Computed values

Formula & Symmetry & Case & Method & Remark & Result & experiment \\
\hline
NiPtSi & F$\bar{4}$3m & - & PBEsol & - & cell volume per atom 14 Å³ per atom & - \\
ordered W$_{0.5}$Mo$_{0.5}$N & P3m1 & under uniaxial strain of +2.25% in the [0001] direction & MACE-MPA-0 (machine-learned potential) & - & lowest zone-center optical phonon frequency (negative if imaginary) 83.71 cm⁻¹ & - \\
zirconium mononitride & P6$_{3}$/mmc & (0001)-plane biaxial strain: -1.5% & LDA & - & cell volume per atom 11 Å³ per atom & unstrained ZrN (Fm-3m): volume 11.99 Å³/atom (diffraction) \\
ordered Sc$_{0.5}$Al$_{0.5}$N & P$\bar{6}$m2 & using the InAlN$_{2}$ cell parameters & PBEsol & - & electron effective mass m* 0.22 m_0 & - \\
sphalerite zinc(II) selenide & - & - & HSE06@PBE & - & calculated E$_{g}$ 2.4 eV & band gap 2.58 eV (298 K) \\
ordered AlSb$_{0.75}$As$_{0.25}$ & Amm2 & (001)-plane biaxial strain: +0.8% & PBE+D3 & - & calculated E$_{g}$ (direct) 0.409 eV & - \\
InGaN2 & R-3m & - & GFN1-xTB (tight binding) & - & cell volume per atom 13 Å³ per atom & - \\
ZnCoOTe & R3m & (0001)-plane biaxial strain: -0.5% & optB86b-vdW & - & N(E) within ~0.2 eV of E$_{F}$ 0.513 states/eV per atom; average Fermi velocity 2.293 10⁵ m/s & - \\
CrLuCaO$_{4}$ & Cmcm & - & PBE+U & - & maximum spin magnetic moment on a single atom 2.830 Bohr magnetons & - \\
cubic barium titanium oxide & Pm$\bar{3}$m & (001)-plane biaxial strain: -3% & PBEsol & - & calculated E$_{g}$ 1.7 eV & unstrained BaTiO3 (Pm-3m): band gap 3.41 eV (thermal gap from high-temperature equilibrium conductivity (above 600 C), conductivity minimum vs PO2) \\
NFO & Fd$\bar{3}$m & under 5 GPa pressure & revTPSS & - & N(E) within ~0.4 eV of E$_{F}$ 0.740 states/eV per atom; spin polarization around the Fermi energy -96.30 %; maximum spin magnetic moment on a single atom 1.290 Bohr magnetons & NiFe2O4 (inverse spinel, Fd-3m) at ambient pressure: ordered moment 4.73 μB (for Fe, octahedral B site, neutron diffraction) \\
ordered Ga$_{0.8}$Al$_{0.2}$P & R3m & - & r2SCAN & - & hole effective mass m$_{h}$* harmonically averaged over directions 0.245 m_0 & - \\
AlFe$_{2}$Ta & Fm$\bar{3}$m & using the CrFe$_{2}$Al cell parameters & HSE06 & - & calculated E$_{g}$ 1.4 eV & - \\
ordered Si$_{0.5}$Ge$_{0.5}$ & Cm & - & HSE06 & doubtful: the step to a band edge, which was taken from another method's bands, may not hold here & calculated E$_{g}$ (direct) 0.911 eV & - \\
Nb$_{2}$CN & C2/m & under uniaxial strain of +3% in the [100] direction & PET-MAD-S 1.6 (machine-learned potential) & - & energy difference ΔE with respect to the unstrained lattice 11.24 meV atom⁻¹; uniaxial stress (+ tensile, − compressive) 10.37 GPa & - \\
ZrSi$_{3}$C$_{2}$Ge$_{2}$ & P3m1 & under 5 GPa pressure & PBEsol & - & volume change -3.531 % & - \\
niobium diboride & P6/mmm & using the ZrB$_{2}$ cell parameters & rev-vdW-DF2 & - & N(E) within ~0.2 eV of E$_{F}$ 0.426 states/eV per atom; average Fermi velocity 7.156 10⁵ m/s & - \\
ordered HfSi$_{0.5}$Ge$_{0.5}$O$_{4}$ & Imm2 & - & PBEsol & - & electron effective mass m* 0.41 m_0 & - \\
cubic perovskite calcium titanium oxide & - & - & WC & doubtful & hole effective mass m$_{h}$* harmonically averaged over directions 1.151 m_0 & - \\
Ga$_{10}$Co$_{2}$ScY & Pmmm & - & PET-OMat-S (machine-learned potential) & - & bulk elastic modulus 84 GPa & - \\
FeSi-type cobalt monosilicide & - & strained +4.5% in shear between [001] and [110] & MACE-MPA-0+D3(BJ) (machine-learned potential) & without LO-TO splitting & ω$_{max}$(Γ) 453 cm⁻¹ & unstrained CoSi (P213): highest zone-centre phonon 420 cm⁻¹ (single crystal, infrared reflectivity) \\
VTaC$_{2}$ & P4/mmm & - & PBE & - & C13 128.6 GPa; C33 670.2 GPa; C44 174.1 GPa; Poisson's ratio (Voigt–Reuss–Hill average) 0.224; polycrystalline P-wave velocity 7.533 km s⁻¹; transverse elastic wave velocity in the polycrystal 4.491 km s⁻¹ & - \\
germanium monotelluride & - & two-dimensional (2D) nanosheet, in-plane strain: +1%, biaxial & WC & - & electron affinity χ 3.5 eV & - \\
rhombohedral tungsten disulphide & - & under uniaxial strain of -1% in the [0001] direction & GFN1-xTB (tight binding) & - & cell volume per atom 17 Å³ per atom & unstrained WS2 (R3m): volume 17.74 Å³/atom (diffraction) \\